DFT results

Formula	Symmetry	System	Theory	Remark	Result	observed
monoclinic GeHf3O8	#5	+2.25% shear strain between [001] and [010]	WC	doubtful	reciprocal of the direction-averaged inverse hole effective mass 1.994 m_e	-
trigonal Sc2InGaO6	#164	-	SevenNet-l3i5 (machine-learned potential)	-	Voigt–Reuss–Hill shear modulus 42.26 GPa; isotropic Young's modulus in the Voigt–Reuss–Hill (VRH) scheme 116.1 GPa; C11 223.7 GPa; C12 181.2 GPa; C13 82.56 GPa; C33 247.5 GPa	-
cubic Ni3Fe	#225	-	EAM (force field)	-	mean atomic volume 10.8 Å^3/atom	Ni3Fe (Pm-3m): volume 11.14 Å³/atom (diffraction)
Ga2SeTe2	-	2D slab	LDA+SOC	-	electronic DOS in a window of about ±0.2 eV centered on the Fermi energy 0.429 states/eV per atom	-
BaCa2F6	P-3m1	+1.6% biaxial strain in the (0001) plane	DFT (LDA)	-	calculated electronic band gap 6.36 eV	-
rhombohedral SiGe	#166	+1% uniaxial strain along [0001]	revPBE	-	reciprocal of the direction-averaged inverse hole effective mass 0.154 m_e	-
monoclinic BaBi2Cr2O7	#5	-	PBE+U	-	magnetic moment 0.00 μB per atom	-
trigonal NbWMo	#156	-3% biaxial strain in the (0001) plane	DFT-PBE	doubtful: the average over energy may be far from the value at the Fermi level itself, and can even change the other way	electronic DOS in a window of about ±0.2 eV centered on the Fermi energy 0.483 states/eV per atom	-
FeCo3Si4	R3	-	TPSS	-	magnetic moment 0.13 μB per atom	-
trigonal Au4Ag5Sn3	#156	+2.4% biaxial strain in the (0001) plane, other dimensions held	PET-OMat-S (machine-learned potential)	-	E(ε) − E(0) 11.45 meV per atom; average of the two in-plane principal stresses (tension taken as positive) 3.619 GPa	-
CoGe	P63/mmc	-	DFT (LDA)	-	mean atomic volume 15.5 Å^3/atom	-
ZnGeO2	Cmc21	-	rev-vdW-DF2	-	calculated electronic band gap 1.31 eV	-
CrSiTe3	R-3	-	rev-vdW-DF2	-	unit-cell edge length a 6.813 Å; unit cell dimension c 20.41 Å; volumetric mass density 5.621 g/cc; average nearest-neighbor distance ⟨d_NN⟩ 2.540 Å	a = 6.747 Å (hexagonal), density 5.621 g/cm³ (hexagonal, calculated from X-ray cell)
Al2PAs	P-4m2	+3% shear strain between [001] and [110]	PET-MAD-S 1.6 (machine-learned potential)	-	E(ε) − E(0) 3.251 meV per atom; shear stress 1.667 GPa	-
orthorhombic InGaAlP3	#44	+3% biaxial strain in the (001) plane	PBE+D3(BJ)	-	calculated electronic band gap 1.18 eV	-
tetragonal Al2PSb	#115	+2.4% shear strain between [110] and [001]	PET-OMAD-S (machine-learned potential)	without LO-TO splitting	highest optical phonon frequency at Γ 386 cm-1	-
1T-germanium disulfide	-	-	PBE+D3(BJ)	-	relative energy E_rel (reference: P42/nmc structure) 51.82 meV per atom	-
trigonal ZrSnS3Se	#156	+0.75% uniaxial strain along [1-100]	PBE+D3(BJ)	-	average Poisson strain -0.172 %	-
cubic erbium phosphide (ErP)	#225	-	DFT-PBEsol	-	magnetic moment 1.39 μB per atom	-
fcc copper	-	-	DFT-PBEsol	-	volumetric mass density 9.336 g/cc; average nearest-neighbor distance ⟨d_NN⟩ 2.519 Å; unit-cell edge length a 3.562 Å; ⟨d_NN⟩ (Cu site, 12-fold coordination) 2.519 Å	density 8.9 g/cm³ (fcc), a = 3.61 Å (cubic)
orthorhombic HfF2I2	#65	+0.8% uniaxial strain along [100]	PBE+D3(BJ)	-	unit-cell edge length a 4.175 Å; unit cell dimension b 18.02 Å; unit cell dimension c 4.137 Å; volumetric mass density 5.019 g/cc; average nearest-neighbor distance ⟨d_NN⟩ 2.337 Å; minimum first-shell distance around F 2.068 Å	-
rhombohedral TiTaC2	#166	on the lattice of ZrTaC2	DFT-PBEsol	-	average nearest-neighbor distance ⟨d_NN⟩ 2.272 Å; ⟨d_NN⟩ (Ti site, 6-fold coordination) 2.273 Å	-
orthorhombic PtIrGeSi	#31	+2% uniaxial strain along [010]	DFT-PBE	-	electronic DOS in a window of about ±0.2 eV centered on the Fermi energy 0.186 states/eV per atom; E(ε) − E(0) 4.724 meV per atom; uniaxial normal stress (compression negative) 4.628 GPa	-
monoclinic Sn2Ge3SiN8	#12	-0.8% uniaxial strain along [100]	DFT-PBEsol	-	mean atomic volume 10.7 Å^3/atom	-